* ReRh2 intermetallic [Cmcm, orthorhombic], at 5 gigapascals: DFT (PBEsol) (remark: without LO-TO splitting) maximum zone-center phonon frequency (no LO-TO splitting) 272 cm⁻¹
* beryllium mercury zinc telluride BeHgZnTe3 [Imm2, orthorhombic]: GAM E_form -0.02 eV atom⁻¹
* CdF6Si [Fm-3m, cubic]: DFT (r2SCAN) E_form -3.06 eV atom⁻¹
* gallium aluminum nitride Ga3AlN4 [I-42m, tetragonal], +1.2% (001) biaxial strain: DFT (r2SCAN) (remark: without LO-TO splitting) maximum zone-center phonon frequency (no LO-TO splitting) 705 cm⁻¹
* rhodium copper indium boride Rh2CuInB [P4/mmm, tetragonal]: DFT (PBEsol) B0 195 GPa
* gallium monosulfide (GaS) [R-3m, rhombohedral]: RPA@r²SCAN E_form -0.87 eV atom⁻¹ [lab value: GaS (P63/mmc): formation enthalpy = -210 kJ/mol (298 K)]
* ScHfAg intermetallic [P2_1/m, monoclinic]: HSEsol density of states N(E) averaged over approximately EF ± 0.4 eV 0.612 states/eV per atom
* rubidium iodate (RbIO3) [Pmn2_1, orthorhombic], with the lattice vectors of CsIO3: DFT (r2SCAN) (remark: without LO-TO splitting) maximum zone-center phonon frequency (no LO-TO splitting) 795 cm⁻¹